Simulation summary

Al₄Cu₂Ir₂Ru (I4̄m2) / HSE12s / calculated E_gap 0.00 eV
NdTe, thin film exposing the (001) face, thickness of about 10 Å, with substitution of the outermost Nd by Mn / hybrid DFT (HSE06) / calculated E_gap 0.00 eV
(100) Au₂BiSn surface (Pmmn), 4.4 Å thick layer / vdW-DF3-opt1 / calculated E_gap 0.00 eV
CoNb₂Ni₃ (P6₃/mmc) / hybrid DFT (HSE06) / calculated E_gap 0.00 eV
(101) Mn₂Pd₃ surface (I4/mmm), 9.0 Å thick layer / TM (remark: not the ground state) / calculated E_gap 0.00 eV
Rb2Sb2Al2O7 (P-3m1), (10-11) surface, 12.7 Å film / hybrid DFT (HSE06) / calculated E_gap 3.20 eV
(101) Au₂BiY₂ surface (P4/mbm), 10.3 Å thick layer / hybrid DFT (HSE06) / calculated E_gap 0.00 eV
Cd₃PbSe₂Te₂ (Amm2) / SCAN / calculated E_gap 1.14 eV
(110) BaCuMnSe₃ surface (Cmcm), 11.4 Å thick layer / DFT (PBEsol) / calculated E_gap 0.00 eV
(001) C₄NbTa₄ surface (I4/m), 4.4 Å thick layer / hybrid DFT (HSE06) / calculated E_gap 0.00 eV
Fe₄PtRe₃ (Fmm2) / HISS / calculated E_gap 0.00 eV
AgAlSe₂ (P4̄m2) / DFT (LDA) / calculated E_gap 0.62 eV; vs measured: AgAlSe2 (I-42d): band gap = 2.55 eV
YVGe (P4/nmm) / DFT (r2SCAN) / calculated E_gap 0.00 eV
(101̄0) LaRh₂ surface (P6₃/mmc), 13.9 Å thick layer / DFT (r2SCAN) / calculated E_gap 0.00 eV; vs measured: bulk LaRh2 (Fd-3m): band gap = 0 eV (a metal, no gap)
Br₄H₂LiRb (I222) / hybrid DFT (HSE06) / calculated E_gap 5.54 eV
AgGa₂NaTe₄ (I4̄2m) / hybrid DFT (HSE06) / calculated E_gap 0.89 eV
As2Se3 (P-3m1), sheet, 1 layer / r2SCAN+D3(BJ) / calculated E_gap 0.93 eV; vs measured: bulk As2Se3 (amorphous): optical gap = 1.7 eV (optical absorption edge)
At₂Cd (R3̄m), free-standing 2D crystal, layer number N = 1 / LAK / calculated E_gap 2.31 eV
In₂N₄ScY (I4̄m2) / DFT (r2SCAN) / calculated E_gap 1.57 eV
(100) AsIrTe surface (Pmn2₁), 5.9 Å thick layer / DFT (PBEsol) / calculated E_gap 0.00 eV
AgInO₈SSe (Cm) / HSE03 / calculated E_gap 3.01 eV
CdCsLiO₂ (P1̄) / hybrid DFT (HSE06) / calculated E_gap 2.91 eV
AcHO₂ (P2₁) / hybrid DFT (HSE06) / calculated E_gap 4.99 eV
Fe₄GaGeMn₂ (Amm2) / HSEsol / calculated E_gap 0.00 eV
Ag4AlGa (P321) / HSE12s / calculated E_gap 0.00 eV
(110) Co₇Ga₃ surface (C2/m), 7.6 Å thick layer / hybrid DFT (HSE06) / calculated E_gap 0.00 eV
(010) Co₆FeMn₅ surface (Cmmm), 11.9 Å thick layer / HISS / calculated E_gap 0.00 eV
(010) Cd₄S₃Te surface (Cm), 4.2 Å thick layer / hybrid DFT (HSE06) / calculated E_gap 3.23 eV
SSb₂Se₂ (C2/m) / HSE06+D3(BJ) / calculated E_gap 0.29 eV; vs measured: SSb2Se2 (alloy, Pnma): band gap = 1.25 eV (nanostructure, optical absorption)
(100) FePdSi₂Y surface (I4̄m2), 9.9 Å thick layer / PBEsol+DMFT / calculated E_gap 0.00 eV
Y2CuAl3 (Cm) / DFT (LDA) / calculated E_gap 0.00 eV
kotulskite (PdTe) / HSE12s / calculated E_gap 0.00 eV; vs measured: band gap = 0 eV (a metal, no gap)